Computed values

When neutral H at an interstitial site in Ag1 Cl6 Fr2 Sb1 (Fm-3m, no. 225) (30-atom cell) is calculated with HSE06, the max. displacement of host atoms is 0.171 Å. When the (11-20) facet of ordered In<sub>0.25</sub>Ga<sub>0.75</sub>As<sub>0.25</sub>Sb<sub>0.75</sub> (R3m, no. 160) (6.5 Å film) is calculated with PBEsol (remark: doubtful: the gap is so narrow that the bands may be crossed or inverted), the calculated minimum direct band gap is 0.397 eV. When Ag1 Cu2 (Fd-3m, no. 227) is calculated with LDA, the near-Fermi-level density of states (DOS, window half-width ≈ 0.4 eV) is 0.292 states/eV per atom. When a neutral Pd vacancy (next to 6 Pd and 8 Sc) in MgSc2Pd3 (P4/mmm) (24-atom cell) is calculated with PBEsol, the near-Fermi-level density of states (DOS, window half-width ≈ 0.4 eV) is 0.592 states/eV per atom. When the (101) facet of Br2 Cl4 Rb2 Zr1 (I4/m, no. 87) (6.0 Å film) is calculated with GAM, the calculated minimum direct band gap is 3.331 eV. As measured, bulk Br2 Cl4 Rb2 Zr1 (alloy, Fm-3m) has an optical gap of 3.78 eV (optical band gap). When Ba1 Hf2 Pb1 S8 Sr2 (Amm2, no. 38) is calculated with r2SCAN+SOC (remark: doubtful: it includes the strain energy of another functional's geometry), the E<sub>f</sub> is -1.86 eV per atom. We ran r²SCAN on BaIr (R-3m) and found that its E<sub>f</sub> is -0.30 eV per atom. When the (100) facet of Ge1 S3 Sc4 (I4/mmm, no. 139) (10.5 Å film) is calculated with PBEsol, the near-Fermi-level density of states (DOS, window half-width ≈ 0.2 eV) is 0.299 states/eV per atom. When Ce2GdMn6Si6 (Fmmm) is calculated with optPBE-vdW, the near-Fermi-level density of states (DOS, window half-width ≈ 0.4 eV) is 1.282 states/eV per atom, the spin polarization near the Fermi level is 2.21 % and the maximum spin magnetic moment on a single atom is 6.766 μB. We ran r2SCAN+D3(BJ) on Ge substituting for N (site 1 of 2) in AgC<sub>4</sub>N<sub>3</sub> (silver(I) tricyanomethanide) (Ima2, no. 46) (1 in 12) and found that its calculated width of the largest electronic gap close to E<sub>F</sub> is 1.692 eV and its calculated energy of the lowest unoccupied state relative to the highest occupied state is 0.421 eV. When MgInAl (P4/nmm) is calculated with r2SCAN+SOC (remark: doubtful), the near-Fermi-level density of states (DOS, window half-width ≈ 0.4 eV) is 0.439 states/eV per atom. When the (010) facet of Fe1 Si2 Zr2 (C2/m, no. 12) (7.7 Å film) is calculated with r²SCAN, the average distance from each atom to its closest neighbor is 2.475 Å, the slab thickness d between the centres of the outermost atoms is 6.183 Å and the shortest interatomic contact is 2.301 Å. When the (110) surface of lautite (CuAsS) (Pnma) (7.1 Å film) is calculated with r²SCAN (remark: doubtful: it includes the strain energy of another functional's geometry), the specific surface energy is 0.64 J/m². When a neutral Se vacancy defect (next to 1 Ga, 2 Mn and 1 V) in Ga1 Mn3 Se8 V1 (R3m, no. 160) (26-atom cell) is calculated with PBEsol (remark: doubtful), the near-Fermi-level density of states (DOS, window half-width ≈ 0.4 eV) is 0.500 states/eV per atom, the spin polarization near the Fermi level is -15.02 %, the net μ<sub>spin</sub> per cell is 13.56 μB and the maximum spin magnetic moment on a single atom is 2.847 μB. We ran HSE06 on the (11-20) surface of TiNb3C3 (R3m) (4.6 Å film) (remark: doubtful: the k-mesh, or the interpolation on it, may be too coarse) and found that its near-Fermi-level density of states (DOS, window half-width ≈ 0.2 eV) is 0.411 states/eV per atom. We ran PBEsol on the (100) surface of BaAl2Ge2 (I4/mmm) (8.5 Å film) and found that its average distance from each atom to its closest neighbor is 2.720 Å, its slab thickness d between the centres of the outermost atoms is 6.695 Å and its shortest interatomic contact is 2.481 Å. When Sc4 Sr1 Zn5 (P4/mmm, no. 123) is calculated with vdW-DF3-opt1, the near-Fermi-level density of states (DOS, window half-width ≈ 0.2 eV) is 0.848 states/eV per atom. When ordered Ba<sub>0.25</sub>Sr<sub>0.75</sub>CuO<sub>2</sub> (Cm, no. 8) is calculated with PBEsol, the ΔE<sub>mix</sub> vs. Cmcm SrCuO<sub>2</sub> and Cmcm BaCuO<sub>2</sub> is 10.75 meV atom⁻¹. When Ge4 La4 N4 Pd1 Pt3 (I-42m, no. 121) is calculated with PET-OMat-S (machine-learned potential), the E<sub>f</sub> is -0.97 eV per atom. We ran HSE06 on the (110) surface of Mn2Ga3 (P4/m) (8.5 Å film) (remark: doubtful) and found that its near-Fermi-level density of states (DOS, window half-width ≈ 0.2 eV) is 0.336 states/eV per atom and its spin polarization near the Fermi level is -6.63 %. We ran OFR2 on TiMo2AlC2 (P63/mmc) (remark: doubtful: the average over energy may be far from the value at the Fermi level itself, and can even change the other way) and found that its near-Fermi-level density of states (DOS, window half-width ≈ 0.4 eV) is 0.449 states/eV per atom. When Zr3Ti3GaBi2 (P-62m) is calculated with PBEsol, the E<sub>f</sub> is -0.47 eV per atom. When BaSrPt2Pb6 (Amm2) is calculated with PET-OMat-S (machine-learned potential), the E<sub>f</sub> is -0.41 eV per atom. When C3 Ca4 Fe4 N1 P4 (I4mm, no. 107) is calculated with r²SCAN, the near-Fermi-level density of states (DOS, window half-width ≈ 0.4 eV) is 0.331 states/eV per atom, the spin polarization near the Fermi level is -12.86 %, the maximum spin magnetic moment on a single atom is 1.920 μB and the ΔE<sub>mix</sub> vs. P4/nmm CaFePN and P4/nmm CaFePC is -9.087 meV atom⁻¹.